Simulation summary

Crystal & Space group & System & Functional & Remark & Result & lab value \\
\hline
Al2Cu & - & (001) film, about 13 Å thick ({111} on the underlying cubic axes), with Rh for the outermost Cu & DFT (PBEsol) & - & calculated band gap 0.00 eV & - \\
monoclinic niobium diantimonide(110) slab & C2/m & t$_{film}$ = 13.4 Å & DFT (PBEsol) & - & surface energy 1.28 J/m2 & - \\
rhombohedral FeNi(11$\bar{2}$0) slab & R$\bar{3}$m & t$_{film}$ = 7.5 Å & DFT (PBE) & - & work function 4.20 eV & - \\
NaNbSe2 & P63/mmc & (11-20) surface, 7.0 Å film & PET-OMAD-S+D3(BJ) (machine-learned potential) & - & surface energy 1.50 J/m2 & - \\
MnTe2 & Pa-3 & (001) surface, 6.3 Å film & DFT (PBEsol) & doubtful & density of states within about 0.2 eV of the Fermi level 0.430 states/eV per atom; spin polarisation near the Fermi level -53.29 % & - \\
tetragonal NiRuErSi$_{2}$ & I$\bar{4}$m2 & - & DFT (PBE) & - & energy of formation -0.83 eV/atom & - \\
CuPt-ordered GaP$_{0.5}$As$_{0.5}$(11$\bar{2}$0) slab & R3m & t$_{film}$ = 7.8 Å & GLLB-SC & - & calculated smallest direct gap 2.451 eV & GaP0.5As0.5 (alloy, F-43m): smallest direct gap = 2.04 eV (polycrystal, 1e+17 carriers per cm³, 300 K, electroreflectance) \\
orthorhombic ordered GeS$_{0.5}$Se$_{0.5}$ & Pmc2$_{1}$ & two-dimensional structure, thickness 1 layer & LAK & - & ionization energy 4.87 eV & GeS0.5Se0.5 (alloy, Pnma): ionisation energy = 5.6 eV (XPS) \\
tetragonal thallium tetrafluoroaluminate & I4/mcm & germanium substitutional on aluminum, 1 out of 4 & DFT (PBE) & - & lattice constant a 5.301 Å; lattice constant c 13.16 Å; mean distance from the doped site to its 6 nearest neighbours 1.995 Å; change in volume per atom 5.734 % & - \\
SnCu & - & (10-10) film, about 11 Å thick, with Al for the outermost Sn & DFT (PBEsol) & - & calculated band gap 0.00 eV & - \\
Sn$_{3}$Rb & - & slab model of the (0001) surface, ca. 8 Å thick & DFT (PBEsol) & - & lattice constant a 7.603 Å; mean distance to the nearest neighbour 3.125 Å; height between the outermost atoms 6.326 Å & - \\
monoclinic ordered Ga$_{0.75}$Al$_{0.25}$As$_{0.5}$P$_{0.25}$Sb$_{0.25}$ & Pm & - & DFT (PBEsol) & - & shear modulus (Hill average) 40.50 GPa; Young's modulus (Hill average) 101.4 GPa; highest zone-centre vibration of the computed cell 397.1 cm⁻¹; energy of mixing from Ga3AlAs3Sb and Ga3AlP3Sb in the Pmm2 structure 5.413 meV/atom & - \\
tetragonal selenium monosulfide(001) slab & P4/mmm & t$_{film}$ = 13.7 Å & DFT-LDA & - & mean distance to the nearest neighbour 2.582 Å; distance between the film's outermost nuclei 10.65 Å; shortest distance between two atoms 2.483 Å & - \\
trigonal yttrium orthoaluminate & P3m1 & - & DFT (PBE) & - & calculated band gap 2.61 eV & - \\
β-Sn & I41/amd & (110) surface, 10.5 Å film & DFT (r2SCAN) & - & density of states within about 0.2 eV of the Fermi level 0.505 states/eV per atom & - \\
monoclinic PdCoGe$_{2}$(001) slab & P2$_{1}$ & t$_{film}$ = 4.9 Å & DFT-LDA & - & work function 4.82 eV & - \\